Simulation summary

compound  symmetry  system  functional  result  observed
InBi₂SbTe₆  -  nanosheet  DFT (PBEsol)  cell parameter a 4.277 Å; lattice parameter b 7.379 Å; thickness excluding van der Waals radii 7.384 Å  -
rocksalt MgSe  #225  Sb-on-Se substitution, 1 out of 16  DFT (r2SCAN)  cell parameter a 5.500 Å; mean dopant–neighbour distance over the 6 closest atoms 2.835 Å; relative change in mean atomic volume 2.007 %  -
Hf2GeSiO8  C2  Ta substituting for Hf (site 2 of 2), 1 in 4  DFT (PBE)  cell parameter a 6.833 Å; lattice parameter b 10.50 Å; lattice parameter c 4.831 Å; mean dopant–neighbour distance over the 8 closest atoms 2.189 Å; relative change in mean atomic volume -0.820 %  -
trigonal Nb₂TaCN₂  #156  -  DFT (r2SCAN)  cell parameter a 2.983 Å; lattice parameter c 8.601 Å  -
tetragonal Sn₃CuO₄  #99  Sb-on-Sn substitution (site 1 of 3), 1 out of 12  rev-vdW-DF2  cell parameter a 3.863 Å; lattice parameter c 9.023 Å; mean dopant–neighbour distance over the 4 closest atoms 2.117 Å; relative change in mean atomic volume 1.085 %  -
CuAl2-type NiTa₂  #140  Co-on-Ni substitution, 6.25% Co substitution  DFT (PBEsol)  cell parameter a 6.156 Å; lattice parameter c 4.815 Å; mean dopant–neighbour distance over the 10 closest atoms 2.561 Å; relative change in mean atomic volume -0.061 %  -
hexagonal Sn₃Ba  #194  -  DFT (LDA)  cell parameter a 7.141 Å; lattice parameter c 5.333 Å; theoretical density 6.958 g cm⁻³; mean nearest-neighbour distance 3.183 Å; mean interatomic distance between tin and its 10 nearest neighbouring atoms 3.319 Å  a = 7.242, c = 5.487 Å (hexagonal, single crystal, 300 K, single-crystal X-ray diffraction)
rhombohedral Hg₂STe  #160  Bi-on-Te substitution, 1 out of 7  DFT (r2SCAN)  cell parameter a 4.409 Å; lattice parameter c 21.99 Å; mean dopant–neighbour distance over the 4 closest atoms 2.802 Å; relative change in mean atomic volume 0.283 %  -
hexagonal ZrBr₃  #193  Ti-on-Zr substitution, 16.7% Ti substitution  PBE+D3(BJ)  cell parameter a 6.696 Å; lattice parameter c 6.158 Å; mean dopant–neighbour distance over the 6 closest atoms 2.622 Å; relative change in mean atomic volume -0.523 %  -
trigonal Co₂PdSi₆  #164  Cu-on-Pd substitution, 1 out of 4  DFT (r2SCAN)  cell parameter a 3.823 Å; lattice parameter c 9.484 Å; mean dopant–neighbour distance over the 8 closest atoms 2.385 Å; relative change in mean atomic volume -1.316 %  -
monoclinic In₃Se₂S  #8  -  PBE+D3(BJ)  cell parameter a 19.98 Å; lattice parameter b 3.973 Å; lattice parameter c 9.435 Å; theoretical density 5.269 g cm⁻³; mean nearest-neighbour distance 2.593 Å; conventional-cell β 115.9 degrees  -
orthorhombic GeS  #62  In-on-Ge substitution, 6.25% In substitution  rev-vdW-DF2  cell parameter a 10.54 Å; lattice parameter b 3.672 Å; lattice parameter c 4.344 Å; mean dopant–neighbour distance over the 3 closest atoms 2.670 Å; relative change in mean atomic volume 0.404 %  -